L12 Rh3Th
functional: vdW-DF3-opt2
enthalpy of formation: -0.70 eV/atom
experiment: formation enthalpy = -321.7 kJ/mol (cubic, 298 K)

C6CrO6 (#62)
functional: r²SCAN+D4
enthalpy of formation: -0.77 eV/atom

cubic elpasolite Cs2F6KMn
functional: PBE+U
enthalpy of formation: -3.00 eV/atom

Cs2CuCl4 (Pnma)
functional: optB86b-vdW
enthalpy of formation: -1.59 eV/atom

AlCTi2 MAX phase (#194)
functional: r²SCAN+rVV10
enthalpy of formation: -0.80 eV/atom

rock-salt OSr (#225)
functional: DFT-HSE06
enthalpy of formation: -2.77 eV/atom
experiment: formation enthalpy = -141.1 kcal/mol (298 K)

Br2Hg3Se2 (#12)
functional: DFT-r2SCAN
enthalpy of formation: -0.45 eV/atom

chalcopyrite As2CdSn (#122)
functional: r²SCAN+rVV10
enthalpy of formation: -0.18 eV/atom
experiment: formation enthalpy = -60.7 kJ/mol

Ag2I4MoO14 (#15)
functional: revTPSS
enthalpy of formation: -0.54 eV/atom

phase II CsNO3
functional: vdW-DF-cx
enthalpy of formation: -1.13 eV/atom
experiment: formation enthalpy = -494.2 kJ/mol (II, 298 K)

alpha-F2HK (#140)
functional: DFT-PBEsol
enthalpy of formation: -2.33 eV/atom
experiment: formation enthalpy = -2.38 eV/atom (298 K)

BaF4Mg (#36)
functional: revPBE
enthalpy of formation: -3.58 eV/atom

FeGa3 (P42/mnm)
functional: DFT-PBEsol
enthalpy of formation: -0.27 eV/atom
experiment: formation enthalpy = -99.2 kJ/mol, or -0.257 eV/atom (powder, 298 K, direct synthesis calorimetry)

Fe3Al (Fm-3m)
functional: DFT-r2SCAN
enthalpy of formation: -0.14 eV/atom
experiment: formation enthalpy = -78 kJ/mol (assessed experimental data)

half-Heusler BiLuPt
functional: optB88-vdW
enthalpy of formation: -0.98 eV/atom

CrB-type BNi
functional: vdW-DF-cx
enthalpy of formation: -0.27 eV/atom
experiment: formation enthalpy = -46 kJ/mol (quoted from thermochemical reference data)